Calculated properties

Al2NP in R3m / PBEsol (remark: without LO-TO splitting) / highest zone-center phonon: 641 cm⁻¹
α-quartz SiO2 / PBEsol / lowest optical phonon at the zone centre (negative if imaginary): 121.5 cm⁻¹ / mean lattice thermal conductivity at 300 K: 5.117 W/(m K) / lattice thermal conductivity across the c axis at 300 K: 4.053 W/(m K) / lattice thermal conductivity along the c axis at 300 K: 7.244 W/(m K) / mean lattice thermal conductivity at 300 K with a single isotope of each element: 5.127 W/(m K); vs lab value: thermal conductivity 7.6 W/(m K) (quartz, 293 K), thermal conductivity 6.2 W/(m K) (in the basal plane, at room temperature, by beam-offset frequency-domain thermoreflectance, on a single crystal), thermal conductivity 11 W/(m K) (quartz, single crystal, along c, 273 to 290 K)
BeZnS2 in P-4m2 / PBEsol / static dielectric constant: 8
NbSiAs in P4/nmm / PBEsol / resistivity times mean free path, ρλ (along c): 63.60 10⁻¹⁶ Ω m²
B3PN2 in Imm2 / HSE06@PBE / computed band gap: 1.5 eV
rhombohedral KNbO3 in R3m, +0.5% uniaxial strain along [0001] / PBEsol / volume: 13 Å³ per atom; vs lab value: unstrained KNbO3 (P4mm): volume 12.98 Å³/atom (diffraction)
rutile SnO2, ε_[001] = -0.5%, uniaxial / PBEsol / energy relative to the unstrained cell: 0.304 meV/atom / uniaxial stress, positive in tension: -1.512 GPa
YAg in Pm-3m / r2SCAN / density of states within about 0.2 eV of the Fermi level: 0.588 states/eV per atom / mean Fermi velocity: 6.144 10⁵ m/s
Pd2In3 in P-3m1 / LDA / formation energy: -0.5 eV per atom; vs lab value: formation enthalpy -276.2 kJ/mol (powder, 320 K, liquid-tin solution calorimetry)
InAlPAs in P3m1 / PBEsol / lowest optical phonon at the zone centre (negative if imaginary): 57.70 cm⁻¹ / mean lattice thermal conductivity at 300 K: 30.43 W/(m K) / lattice thermal conductivity across the c axis at 300 K: 32.13 W/(m K) / lattice thermal conductivity along the c axis at 300 K: 27.01 W/(m K) / mean lattice thermal conductivity at 300 K with a single isotope of each element: 30.50 W/(m K)
alpha-Zr in P63/mmc, +1% biaxial strain in the (0001) plane / EAM (force field) / volume: 24 Å³ per atom; vs lab value: unstrained Zr (P63/mmc): volume 23.28 Å³/atom (diffraction)
CdTe, +2.4% equibiaxial strain in (001) / PBEsol / density: 5.722 g/cm³ / mean distance to the nearest neighbour: 2.830 Å / shortest distance from Te to its first shell of neighbours: 2.830 Å / longest distance from Te to its first shell of neighbours: 2.830 Å / strain normal to the (001) plane: -3.312 %; vs lab value: unstrained CdTe (cubic, F-43m): density 5.85 g/cm³